Calculated properties

hexagonal Mg₃S₄Zn (P6₃mc, #186) by r2SCANh => calculated least direct gap 4.22 eV, density 2.53 g/cm³, energy above competing phases 27 meV/atom
monoclinic HgI₂ (C2/m, #12) by HSE06 => calculated least direct gap 3.14 eV; vs experiment: HgI2 (tetragonal, P42/nmc): band gap = 2.13 eV (300 K, direct)
monoclinic NbPbS₃ (P2, #3) by r2SCAN => magnetic moment 0.00 μB per atom
AcOCl (R-3m) by r2SCAN+rVV10 => volume 24.6 Å³ per atom; vs experiment: AcOCl (P4/nmm): volume = 21.31 Å³/atom (diffraction)